Calculated properties

Formula & Space group & System & Method & Result & experiment \\
\hline
Mo2SeTe3 & - & sheet, +1% uniaxial strain along a shortest lattice vector & PET-OMAD-S (machine-learned potential) & energy relative to the unstrained cell 1.076 meV/atom; uniaxial stress, positive in tension 0.966 N/m & - \\
NiAs-type PtPb & - & - & PET-OMAD-S (machine-learned potential) & volume 22.0 Å³/atom & volume 21.49 Å³/atom (diffraction) \\
WTe2 & - & sheet & HSE06@PBE & calculated smallest direct gap 1.665 eV & - \\
monoclinic GeSi5N8 & Pm & - & LDA & hole mass (harmonic mean over directions) 1.028 m_e & - \\